Q: What does DFT (PBE) give for BaHg₂As₂ (No. 164)?
A: The formation energy is -0.46 eV/atom.

Task: estimate the DFT (PBE) result for Ba₂PbGeO₆ (No. 225) (nonmagnetic calculation).
Answer: shear modulus G 75 GPa and elastic modulus (E) 184 GPa

Task: estimate the r²SCAN+rVV10 result for MnTl₂SnPo₄ (No. 121).
Answer: density ρ 8.72 g/cc, E_hull (compound itself excluded from the hull) -7 meV/atom and cohesive energy of the solid 2.91 eV/atom

Task: estimate the DD-RSH-CAM with spin-orbit coupling result for KCdAs (No. 129).
Answer: computed smallest vertical gap relative to the band gap E_g, both from DD-RSH-CAM 0.02 eV

Task: estimate the r2SCAN meta-GGA result for MgIr₂Pt₂Zn₃ (No. 123).
Answer: formation energy -0.48 eV/atom

Task: estimate the r2SCAN meta-GGA result for KInBr₂ (No. 123).
Answer: formation energy -1.35 eV/atom

Task: estimate the r2SCAN meta-GGA result for LiLuO2 (I41/amd).
Answer: volume per atom 11.9 Å³ per atom

Q: What does vdW-DF-cx give for BaGe₂Br₆ (No. 146)?
A: The volume per atom is 34.4 Å³ per atom.

Q: What does HSE06 hybrid DFT give for Sr₂HfZrO₆ (No. 14)?
A: The volume per atom is 13.7 Å³ per atom.

Experimentally, MnO(OH) (Pnma) has a volume of 8.72 Å³/atom (diffraction).
Task: estimate the r2SCAN meta-GGA result for MnO(OH) (No. 12).
Answer: volume per atom 9.1 Å³ per atom

Task: estimate the HSE06 hybrid DFT result for PrBi₂O₄I (No. 123) (remark: 4f levels left out).
Answer: computed smallest direct band-gap energy E_g,dir 2.55 eV

Task: estimate the r²SCAN+U result for Na₂FeO₃ (No. 2).
Answer: highest magnetic moment on any atom 3.28 μ_B, saturation magnetisation μ_0M_s 0.00 T and magnetic energy difference ΔE = E_other − E_FM (lowest-energy other order) -65 meV per magnetic atom